DFT results

Formula	Space group	System	Functional	Remark	Result	measured
ordered AgInSe₁.₅Te₀.₅	#5	-	PET-OMAD-S+D3(BJ) (machine-learned potential)	-	E_f -0.23 eV atom⁻¹	-
ordered In₀.₅Al₀.₂₅Ga₀.₂₅Se	#121	-	DFT-r2SCAN	-	E_f -0.74 eV atom⁻¹	-
half-Heusler NbRuSb	-	ε_biax = -3.6% in the (001) plane, all other strains zero	HSEsol	-	calculated lowest direct bandgap 2.135 eV	-
Ba3Sn2O7	Cmmm	+2% biaxial strain in the (001) plane	optB88-vdW	-	calculated lowest direct bandgap 1.891 eV	-
Al2ZrO5	Cmcm	+1% biaxial strain in the (001) plane	rigid-ion Morse (force field)	-	cell volume per atom 11.3 Å^3/atom	-
MgZr₃As	#221	-	DFT (LDA)	-	N(E) within ~0.2 eV of EF 0.741 states/eV per atom; GH 41.79 GPa; E_Hill 109.6 GPa; elastic constant C11 245.2 GPa; elastic constant C12 22.23 GPa; elastic constant C44 18.57 GPa	-
MgTaNi₂	#123	-	DFT-r2SCAN	-	N(E) within ~0.2 eV of EF 0.502 states/eV per atom; Fermi velocity averaged over the Fermi surface 4.329 10⁵ m/s; GH 55.86 GPa; E_Hill 144.6 GPa; elastic constant C11 195.0 GPa; elastic constant C12 113.7 GPa	-
TiV₃Ru₄	#123	-	DFT-PBEsol	-	cell volume per atom 13.3 Å^3/atom	-
Cd3ZnSe4	R3m	-	DFT-r2SCAN	-	wavenumber of the lowest-lying optical phonon at the Brillouin zone centre (negative if imaginary) 28.17 cm^-1	-
GeC₂N₄	#224	-	DFT-HSE06	-	calculated lowest direct bandgap 5.669 eV	-
AsSBr	#2	-	DFT (LDA)	doubtful: the cell is unstable against strain in DFT	GH 8.68 GPa; E_Hill 24.01 GPa; Poisson's ratio from the Hill-averaged bulk and shear moduli 0.384	-
AgTe₂S	#8	-	optB88-vdW	-	calculated band gap 0.00 eV	-
NaBiS₂	#141	-	DSH	-	calculated lowest direct bandgap 1.134 eV	NaBiS2 (alloy, Fm-3m): band gap 1.4 eV (nanostructure, optical absorption)
Ti₂ZnSi	#123	-	AM05	-	N(E) within ~0.2 eV of EF 0.669 states/eV per atom; Fermi velocity averaged over the Fermi surface 3.651 10⁵ m/s	-
ordered Zr₀.₂₅Ti₀.₇₅Si₀.₅Ge₀.₅	#6	-	DFT-PBEsol	-	N(E) within ~0.2 eV of EF 0.375 states/eV per atom; GH 85.31 GPa; E_Hill 213.9 GPa; Poisson's ratio from the Hill-averaged bulk and shear moduli 0.254; aggregate compressional wave velocity VP 6.714 km/s; transverse sound velocity vt of the polycrystalline aggregate 3.856 km/s	-
Sr2TiGeO6	Fm-3m	-	DFT-PBEsol	-	calculated band gap 2.83 eV	-
MoF₂Cl₂	#13	at 4.5 gigapascals	rVV10	-	total magnetic moment per atom 0.40 μB/atom	-
Al₂B₃N₅	#44	(001) plane strained biaxially by +2%	B1WC	-	calculated lowest direct bandgap 4.390 eV	-
AgNiTe₂	#166	-	DFT-r2SCAN	-	a-axis length 3.815 Å; c-axis lattice parameter 20.67 Å; ρ_calc 8.065 g cm⁻³; avg. NN distance rNN 2.713 Å	-
CuInGeS4	I-4	+2% biaxial strain in the (100) plane	DFT-PBEsol	-	wavenumber of the lowest-lying optical phonon at the Brillouin zone centre (negative if imaginary) 80.68 cm^-1	-
cubic MgZrF₆	-	-	r²SCAN0	-	calculated lowest direct bandgap 10.46 eV	-
SrMgZn2F8	Cmmm	-	DFT-PBEsol	-	calculated lowest direct bandgap 4.820 eV	-
ordered Sr₀.₅Ca₀.₅N₂	#5	+1% axial strain in the [010] direction	TASK	-	N(E) within ~0.2 eV of EF 0.437 states/eV per atom	-
Zr₂TaRu₆In₃	#65	-	DFT-r2SCAN	without LO-TO splitting	highest Γ-point phonon frequency 237 cm^-1	-